{"formula": "BeCd₃Se₂Te₂", "sg": "C2, no. 5", "xc": "SevenNet-0 (machine-learned potential)", "shear modulus (Hill average) [GPa]": 13.27, "Young's modulus (Hill average) [GPa]": 36.03, "highest zone-centre vibration of the computed cell [cm⁻¹]": 448.4, "energy of mixing from Be2SeTe and Cd2SeTe in the I-42d structure [meV/atom]": 18.91, "Poisson's ratio (Hill average)": 0.358, "longitudinal speed of sound in a polycrystal [km/s]": 3.325}
{"formula": "RbBiO₂", "sg": "C2/c, no. 15", "xc": "r2SCAN+D3(BJ)", "formation energy [eV/atom]": -1.50}
{"formula": "Cd₅S₃Se₂", "sg": "I4̄m2, no. 119", "xc": "Stillinger-Weber (force field)", "lowest optical phonon at the zone centre (negative if imaginary) [cm⁻¹]": 62.07}
{"formula": "AgCuSb", "sg": "F4̄3m, no. 216", "xc": "HSE06", "lowest optical phonon at the zone centre (negative if imaginary) [cm⁻¹]": 105.2}
{"formula": "Na2Mg2PSb", "sg": "P4mm", "xc": "GW (G0W0@r2SCAN)", "calculated smallest direct gap [eV]": 1.893}
{"formula": "ScMnNiPt", "sg": "F4̄3m, no. 216", "xc": "HSE06", "formation energy [eV/atom]": -0.81}
{"formula": "MoV₂TaC₄", "sg": "Pmm2, no. 25", "xc": "HSE06", "formation energy [eV/atom]": -0.40}
{"formula": "Rb2PdS2", "sg": "Immm", "case": "-0.5% uniaxial strain along [100]", "xc": "PBEsol", "lowest optical phonon at the zone centre (negative if imaginary) [cm⁻¹]": 58.29, "mean electronic relative permittivity": 5.702, "long-wavelength refractive index (mean over directions)": 2.388}
{"formula": "InAs (indium arsenide)", "sg": "P4₂/mnm, no. 136", "xc": "SCAN+rVV10", "remark": "doubtful: so small a gap may close between the k-points", "calculated band gap [eV]": 0.05, "measured": "InAs (phase not stated): band gap 0.36 eV (typical value)"}
{"formula": "Sr₃Al₂As₄", "sg": "C2/c, no. 15", "case": "under an applied pressure of 1 GPa", "xc": "r²SCAN", "remark": "without LO-TO splitting", "highest zone-center phonon frequency [cm-1]": 353}
{"formula": "ZnIn2SnO6", "sg": "R3", "case": "-1.2% uniaxial strain along [0001]", "xc": "r²SCAN", "lowest optical phonon at the zone centre (negative if imaginary) [cm⁻¹]": 117.0, "mean electronic relative permittivity": 4.370, "long-wavelength refractive index (mean over directions)": 2.091}
{"formula": "Sc₂IrCu", "sg": "Fm3̄m, no. 225", "xc": "PBEsol", "volume [Å³/atom]": 16.3}
{"formula": "Ba₃Sr₅Si₁₆", "sg": "Pm, no. 6", "xc": "r2SCAN+D3(BJ)", "mean electron effective mass [m_e]": 0.37}
{"formula": "AlSi₂HS", "sg": "P3m1, no. 156", "xc": "HSE06", "calculated band gap [eV]": 1.86}
{"formula": "chalcopyrite copper aluminum disulfide", "case": "ε_[001] = +1%, uniaxial", "xc": "r2SCAN+D3(BJ)", "static dielectric constant": 7.9, "measured": "unstrained CuAlS2 (I-42d): static permittivity 7"}
{"formula": "MnCo₂Pd", "sg": "P4mm, no. 99", "case": "under an applied pressure of 6 GPa", "xc": "PBEsol", "net magnetic moment [μB/atom]": 1.79}
{"formula": "Sn₂Ge₉Si", "sg": "P3m1, no. 156", "xc": "r²SCAN", "volume [Å³/atom]": 24.6}
{"formula": "Cd₂GeS₄", "sg": "I4̄, no. 82", "case": "keeping the Cd₂GeSe₄ lattice", "xc": "HLE17", "calculated band gap [eV]": 2.00}
{"formula": "IrRh₃", "sg": "Cmmm, no. 65", "xc": "r²SCAN", "phonon-limited resistivity at 300 K [μΩ cm]": 5.8}
{"formula": "Li₄CdN₂", "sg": "R3̄m, no. 166", "xc": "r2SCAN+D3(BJ)", "volume [Å³/atom]": 10.8}
{"formula": "Hf₂Ta₂CN₃", "sg": "P3m1, no. 156", "xc": "r²SCAN", "formation energy [eV/atom]": -1.35}
{"formula": "LiZrRhGe", "sg": "F4̄3m, no. 216", "xc": "PBEsol on HSE06 bands with spin–orbit coupling", "hole mobility at 300 K (mean over directions) [cm²/(V s)]": 24.93}
{"formula": "Ba₂LiO₂Br", "sg": "R3̄m, no. 166", "xc": "r²SCAN", "volume [Å³/atom]": 25.8}
{"formula": "IrAu3", "sg": "Pm-3m", "case": "on the lattice of IrPd3", "xc": "r2SCAN-L", "remark": "doubtful", "density of states within about 0.2 eV of the Fermi level [states/eV per atom]": 0.738}